Crystal  Space group  Case  Method  Remark  Highest-frequency Γ mode without LO–TO splitting [cm⁻¹]  lab value
ordered W<sub>0.5</sub>Mo<sub>0.5</sub>O<sub>3</sub>  P4mm  -  PBEsol  without LO-TO splitting  1009  -
CuAu-I ordered In<sub>0.5</sub>Ga<sub>0.5</sub>As  P-4m2  at 4.5 GPa  PET-MAD-S 1.6 (machine-learned potential)  without LO-TO splitting  258  -
CuZnO<sub>2</sub>  P3m1  -  MACE-MPA-0 (machine-learned potential)  without LO-TO splitting  472  -
LuSiGeNbO8  I-4m2  -  PBE  without LO-TO splitting  1001  -
ordered Mg<sub>0.5</sub>Cd<sub>0.5</sub>Te  P4/mmm  uniaxial strain ∥ [001]: -1.5%, transverse dimensions constant  PBEsol  without LO-TO splitting  193  -
BaSrPCl  P4/mmm  -  r2SCAN  without LO-TO splitting  195  -
Cd4Te3Se  P-43m  -1.5% biaxial strain in the (111) plane  PET-OMAD-S (machine-learned potential)  without LO-TO splitting  171  -
double perovskite Ba2CoReO6  -  -  SevenNet-0 (machine-learned potential)  without LO-TO splitting  674  -
B20 CoSi  P213  +1.6% biaxial strain in the (111) plane  GFN1-xTB (tight binding)  without LO-TO splitting  405  unstrained CoSi (B20 cubic, P213): highest zone-centre phonon = 423.4 cm⁻¹ (single crystal, 40 K, inelastic neutron scattering)
D022 TiAl3  I4/mmm  at 6 GPa  PBEsol  without LO-TO splitting  375  -
InSe  R3m  -  PBE+D3  without LO-TO splitting  226  highest zone-centre phonon = 225 cm⁻¹ (γ (3R), single crystal, A1 nonpolar mode, Raman scattering)
wurtzite InP  P63mc  -0.8% uniaxial strain along [1-100]  PBE  without LO-TO splitting  316  unstrained InP (zinc blende, F-43m): highest zone-centre phonon = 305 cm⁻¹ (single crystal, 300 K, Raman scattering)
cubic GaN  -  uniaxial [111] strain of +0.5%  PBEsol  without LO-TO splitting  533  unstrained GaN (F-43m): highest zone-centre phonon = 552 cm⁻¹
AlAs  -  -  GFN1-xTB (tight binding)  without LO-TO splitting  338  highest zone-centre phonon = 363 cm⁻¹ (zinc blende, Raman)
ordered Ge<sub>0.125</sub>Si<sub>0.875</sub>  Pmm2  at 1 GPa  GFN1-xTB (tight binding)  without LO-TO splitting  451  -
cubic SrTiO3  Pm-3m  +1.5% uniaxial strain along [111]  SevenNet-l3i5 (machine-learned potential)  without LO-TO splitting  508  unstrained SrTiO3 (cubic perovskite, Pm-3m): highest zone-centre phonon = 546 cm⁻¹ (earlier experimental reports)
WSi<sub>2</sub>  P4/mmm  -  PBEsol  without LO-TO splitting  481  WSi2 (I4/mmm): highest zone-centre phonon = 450 cm⁻¹ (film, Raman scattering)
IrMoO<sub>5</sub>  Amm2  -  PET-OMat-S (machine-learned potential)  without LO-TO splitting  826  -
ordered Mg<sub>0.75</sub>Cd<sub>0.25</sub>O  Pm-3m  +2% (001) biaxial strain, out-of-plane dimension fixed  PBEsol  without LO-TO splitting  561  -
Sb<sub>2</sub>Te<sub>3</sub>  R-3m  +1% biaxial strain parallel to (0001)  PET-MAD-S 1.6+D3(BJ) (machine-learned potential)  without LO-TO splitting  176  unstrained Sb2Te3 (rhombohedral, R-3m): highest zone-centre phonon = 165 cm⁻¹ (Raman spectroscopy)
MoPtS<sub>4</sub>  C2/m  -  GFN1-xTB (tight binding)  doubtful: it relaxed to a cell whose proportions differ from the given one's by over 8%; without LO-TO splitting  311  -
Cu<sub>4</sub>InGe  P-6m2  -  PET-MAD-S 1.6 (machine-learned potential)  without LO-TO splitting  233  -
Janus SnSSe  P3m1  at 1.5 GPa  PBE+D3(BJ)  without LO-TO splitting  308  -
PbGe<sub>2</sub>S<sub>3</sub>  P-3m1  -  PBE  without LO-TO splitting  243  -